{"formula": "K2LiSi4As5Te2", "sg": "Cmc21", "xc": "DFT (LDA)", "average volume per atom [Å3/atom]": 26}
{"formula": "cubic Cu3Ge2Si3P6", "sg": "I-43m", "xc": "DFT-r2SCAN", "average volume per atom [Å3/atom]": 17}
{"formula": "orthorhombic BaZrTe3", "sg": "Pnma", "xc": "r2SCAN+rVV10", "average volume per atom [Å3/atom]": 34}
{"formula": "HfTeS", "sg": "P2/m", "xc": "r2SCAN+rVV10", "average volume per atom [Å3/atom]": 27}
{"formula": "hexagonal KY2CCl2", "sg": "P63/mmc", "xc": "DFT-r2SCAN", "average volume per atom [Å3/atom]": 22}
{"formula": "tetragonal Na4ScAs", "sg": "I4/mmm", "xc": "DFT-r2SCAN", "average volume per atom [Å3/atom]": 32}
{"formula": "trigonal LiTb3Ir2", "sg": "P-3m1", "xc": "DFT-r2SCAN", "average volume per atom [Å3/atom]": 21}
{"formula": "tetragonal MgTiIrO6", "sg": "P42nm", "xc": "r2SCAN+U", "average volume per atom [Å3/atom]": 11}
{"formula": "orthorhombic MnGa2GeN4", "sg": "Pmn21", "xc": "DFT-HSE06", "average volume per atom [Å3/atom]": 12}
{"formula": "rhombohedral NaSiB3", "sg": "R-3m", "xc": "DFT-r2SCAN", "average volume per atom [Å3/atom]": 12}
{"formula": "hexagonal TlYO3", "sg": "P63cm", "xc": "DFT-r2SCAN", "average volume per atom [Å3/atom]": 15}
{"formula": "cubic Sc8OsIr7", "sg": "Pm-3m", "xc": "DFT-r2SCAN", "average volume per atom [Å3/atom]": 17}
{"formula": "monoclinic VO2F", "sg": "Cc", "xc": "DFT-r2SCAN", "average volume per atom [Å3/atom]": 12}
{"formula": "V5Si3", "sg": "I4/mcm", "lab value": "volume 13.21 Å³/atom (diffraction)", "xc": "DFT-r2SCAN", "average volume per atom [Å3/atom]": 13}
{"formula": "LaAsSe", "sg": "Pnma", "xc": "r2SCAN+rVV10", "average volume per atom [Å3/atom]": 26}
{"formula": "CuS", "sg": "P4/nmm", "lab value": "CuS (P63/mmc): volume 16.96 Å³/atom (295 K, diffraction)", "xc": "DFT-r2SCAN", "average volume per atom [Å3/atom]": 18}
{"formula": "rhombohedral Ge2TeSe", "sg": "R3m", "xc": "r2SCANh", "average volume per atom [Å3/atom]": 26}
{"formula": "tetragonal NaLiCu2H4", "sg": "I-42m", "xc": "DFT-HSE06", "average volume per atom [Å3/atom]": 10}
{"formula": "tetragonal Ir4Pd4Ge", "sg": "I4/mmm", "xc": "DFT-r2SCAN", "average volume per atom [Å3/atom]": 14}
{"formula": "Y5ZrN4F4", "sg": "R-3m", "xc": "r2SCAN+D4", "average volume per atom [Å3/atom]": 14}
{"formula": "tetragonal HgBr2", "sg": "I4/mmm", "lab value": "HgBr2 (Cmc21): volume 32.73 Å³/atom (diffraction)", "xc": "DFT-r2SCAN", "average volume per atom [Å3/atom]": 44}
{"formula": "triclinic GaAl3O6", "sg": "P-1", "xc": "DFT-HSE06", "average volume per atom [Å3/atom]": 10}
{"formula": "cubic Sc20Zr7N26", "sg": "Fm-3m", "xc": "DFT-r2SCAN", "average volume per atom [Å3/atom]": 12}
{"formula": "rhombohedral SiO2", "sg": "R-3c", "lab value": "SiO2 (P3221): volume 12.58 Å³/atom (298 K, diffraction)", "xc": "DFT-r2SCAN", "average volume per atom [Å3/atom]": 10}